First-principles data

Task: estimate the PBE+U result for F$_2$MnO$_2$Sb (C2/c, monoclinic).
Answer: net magnetization 0.67 Bohr magnetons per atom

Q: What does LDA give for manganese phosphorus trisulfide (C2/m, monoclinic) (+1% biaxial strain in the (001) plane)?
A: The net magnetization is 0.00 Bohr magnetons per atom.

Q: What does PBE give for cesium iron sulfide (CsFeS$_2$) (Immm, orthorhombic) (remark: doubtful: it relaxed to a cell whose proportions differ from the given one's by over 8%)?
A: The net magnetization is 0.00 Bohr magnetons per atom.

Q: What does rev-vdW-DF2 give for chromium cobalt thallium selenide (CrCo$_3$Tl$_2$Se$_4$) (P$\bar{4}$m2, tetragonal) (+1.2% shear strain between [110] and [001]) (remark: doubtful)?
A: The net magnetization is 0.37 Bohr magnetons per atom.

Q: What does PBE+U give for silver chromium disulfide (R3m, rhombohedral) (+1% uniaxial strain along [0001])?
A: The net magnetization is 0.75 Bohr magnetons per atom.

Q: What does LDA give for BiGe$_2$S$_5$V (P3m1, trigonal) (at 1.5 GPa)?
A: The net magnetization is 0.22 Bohr magnetons per atom.

Task: estimate the PBE+U result for lanthanum gadolinium oxide (LaGd$_3$O$_6$) (Pm, monoclinic).
Answer: net magnetization 2.10 Bohr magnetons per atom

Q: What does LDA give for ordered CoGe$_{0.4}$Si$_{0.6}$ (P4/mmm, tetragonal)?
A: The net magnetization is 0.20 Bohr magnetons per atom.

Task: estimate the PBE result for lanthanum iron platinum germanide (LaFePtGe$_2$) (I$\bar{4}$m2, tetragonal).
Answer: net magnetization 0.47 Bohr magnetons per atom

Task: estimate the revPBE result for cesium cobalt zinc chloride (Cs$_6$CoZnCl$_{10}$) (I$\bar{4}$2m, tetragonal) (-2.4% uniaxial strain along [110]).
Answer: net magnetization 0.17 Bohr magnetons per atom

Q: What does PBEsol give for CoPd (P3m1) (+1.5% uniaxial strain along [1-100])?
A: The net magnetization is 1.07 Bohr magnetons per atom.
When unstrained CoPd (alloy, Fm-3m) is measured, the saturation moment per atom is 1.165 μB (magnetic induction).

Task: estimate the PBEsol result for CMnMoN (P$\bar{6}$m2, hexagonal) (+2.25% shear strain between [0001] and [1-100]).
Answer: net magnetization 0.43 Bohr magnetons per atom

Task: estimate the PBEsol result for fcc cobalt.
Answer: net magnetization 1.61 Bohr magnetons per atom
In the lab, it shows a saturation moment per atom of 1.7 μB (fcc, bulk phase value).

Q: What does LDA give for MnFeAl$_2$Sn$_2$ intermetallic (P$\bar{4}$m2, tetragonal) (-3.6% biaxial strain in the (001) plane, other dimensions held)?
A: The net magnetization is 0.38 Bohr magnetons per atom.

Q: What does PBE give for strontium iron oxide (SrFeO$_2$) (P4/mmm, tetragonal) (on the lattice of CaFeO2)?
A: The net magnetization is 0.78 Bohr magnetons per atom.

Task: estimate the PBEsol result for CoSi (Pmmn).
Answer: net magnetization 0.19 Bohr magnetons per atom

Task: estimate the r²SCAN result for BFe$_6$NZn$_2$ (P4/mmm, tetragonal).
Answer: net magnetization 1.39 Bohr magnetons per atom

Task: estimate the PBE result for an atomically thin sheet of cobalt chromium chloride (CoCrCl$_6$) (on the lattice of TiCrCl6).
Answer: net magnetization 0.38 Bohr magnetons per atom

Task: estimate the PBEsol result for CrMnP2 (Pnnm).
Answer: net magnetization 0.13 Bohr magnetons per atom

Q: What does PBEsol give for HfWTi2O8 (Imm2) (-2.4% uniaxial strain along [010])?
A: The net magnetization is 0.15 Bohr magnetons per atom.

Task: estimate the PBEsol result for Co2NiAl (I4/mmm) (+0.75% shear strain between [100] and [001]).
Answer: net magnetization 0.69 Bohr magnetons per atom

Task: estimate the PBEsol result for CoCu intermetallic (R$\bar{3}$m, rhombohedral).
Answer: net magnetization 0.78 Bohr magnetons per atom

Q: What does PBE give for MnFe$_3$PdNi$_3$ intermetallic (P4mm, tetragonal) (remark: doubtful)?
A: The net magnetization is 1.76 Bohr magnetons per atom.

Q: What does revPBE give for FeCoB2 (Amm2)?
A: The net magnetization is 0.23 Bohr magnetons per atom.